GGA-PBEsol predicts that monoclinic Cu3Al2(001) surface (C2/m) (film 4.3 angstroms in thickness) (remark: doubtful: it includes the strain energy of another functional's geometry) has a surface energy of 1.97 J/m².
r²SCAN gives a two-dimensional structure of orthorhombic Ge2PBr (Pmn2_1) (number of layers: 2) an ionization potential of 5.66 eV.
LDA predicts that the (110) surface of rock-salt ScN (Fm-3m) (9.5 Å film) (remark: doubtful: it includes the strain energy of another functional's geometry) has a surface energy of 3.04 J/m².
LDA predicts that beta-zirconium monosilicide(001) surface (film 13.1 angstroms in thickness) has a work function of 3.89 eV.
PET-OMAD-S (machine-learned potential) gives the (11-20) surface of SnSi2Ge3 (P3m1) (6.2 Å film, hydrogen-capped) a surface energy relative to the bulk and H2 molecules of 0.215 J/m².
MACE-MPA-0+D3(BJ) (machine-learned potential) gives a neutral O-site vacancy (V_O) (site 3 of 3) in orthorhombic MgZn2O3 (Cmc2_1) (24-atom supercell, elemental reference states) a defect formation energy of 5.44 eV.
GGA-PBEsol gives Ca on the Y site (Ca_Y) in a sheet of YInSSe2 (25% Ca substitution) (remark: doubtful: the moment doesn't fit the electron count, so bands are partly filled on this k-mesh) a net spin moment of the cell of 0.552 μB and a largest spin moment on one atom of 0.028 μB.
GGA-PBEsol gives the (001) surface of rutile SnO2 (P42/mnm) (8.0 Å film) an ionization potential of 6.47 eV. As measured, SnO2 (rutile, P42/mnm) has an ionisation energy of 8.5 eV.
GGA-PBEsol gives Br on the Te site (Br_Te) (3-fold site) in a sheet of GST124 (25% Br substitution) (remark: doubtful) a work function of 4.12 eV.
GGA-PBE predicts that the (100) surface of titanium dioxide(B) (C2/m) (film 5.9 angstroms in thickness) has a mean distance to the nearest neighbour of 1.851 Å, a distance between the film's outermost nuclei of 4.100 Å and a shortest distance between two atoms of 1.801 Å.
r²SCAN predicts that a neutral H interstitial in TaNbP2 (Cm) (24-atom cell) has a largest shift of a host atom of 0.038 Å.
GGA-PBE gives a two-dimensional structure of Mo3Se5S a mean in-plane Young's modulus of the sheet of 106.6 N/m.